Computed values

| compound | symmetry | system | experiment | functional | remark | top zone-centre optical mode [cm-1] |
|---|---|---|---|---|---|---|
| InAuP2 | #115 | using the InGaP2 cell parameters | - | DFT (PBE) | without LO-TO splitting | 293 |
| zinc-blende GaP | F-43m | - | highest zone-centre phonon 365 cm⁻¹ (zincblende, quoted experimental phonon frequency) | DFT (PBE) | without LO-TO splitting | 345 |
| hexagonal WC | #187 | -3% equibiaxial strain in (0001), other strain components zero | - | PET-OMat-S (machine-learned potential) | without LO-TO splitting | 660 |
| K2MgSnF6 | #12 | - | - | PET-OMat-S+D3(BJ) (machine-learned potential) | without LO-TO splitting | 453 |
| β-CoAl | - | under uniaxial strain of +3% in the [111] direction | - | DFT (PBE) | without LO-TO splitting | 339 |
| ScMnO3 | #167 | - | - | MACE-MPA-0 (machine-learned potential) | without LO-TO splitting | 556 |
| ε-MoO3 | - | under uniaxial strain of -0.8% in the [010] direction | unstrained MoO3 (Pnma): highest zone-centre phonon 1000 cm⁻¹ (298 K, b_u Mo-O1 stretch, infrared spectroscopy) | rVV10 | without LO-TO splitting | 995 |
| L10 VIr | P4/mmm | - | - | r2SCAN meta-GGA | without LO-TO splitting | 244 |